Calculations on RbNaMg2F6 in Pmc21 with r2SCAN yield a calculated band gap of 7.65 eV.
With r²SCAN+rVV10, we obtain for Be4AlAsSe4 in I-4 a density of 4.14 g/cm³, an energy above competing phases of 93 meV/atom and a cohesive energy of 4.10 eV/atom.
Calculations on HfGeTe4 in Pmn21 with r²SCAN+rVV10 yield a volume of 31.4 Å³/atom. Experiment gives HfGeTe4 (Cmc21) a volume of 29.03 Å³/atom (290 K, diffraction).
With r²SCAN+rVV10, we obtain for TlInSn2S4 in P2/m a volume of 23.6 Å³/atom.